C7H6ClNO4S (P-1): calculated and measured properties

Volume
- calculated, PET-OMat-S+D3(BJ) (machine-learned potential): 10.86 Å³/atom
- calculated, r²SCAN+rVV10: 10.66 Å³/atom
- calculated, rVV10: 10.81 Å³/atom
- lab: 11.39 Å³/atom (298 K, diffraction)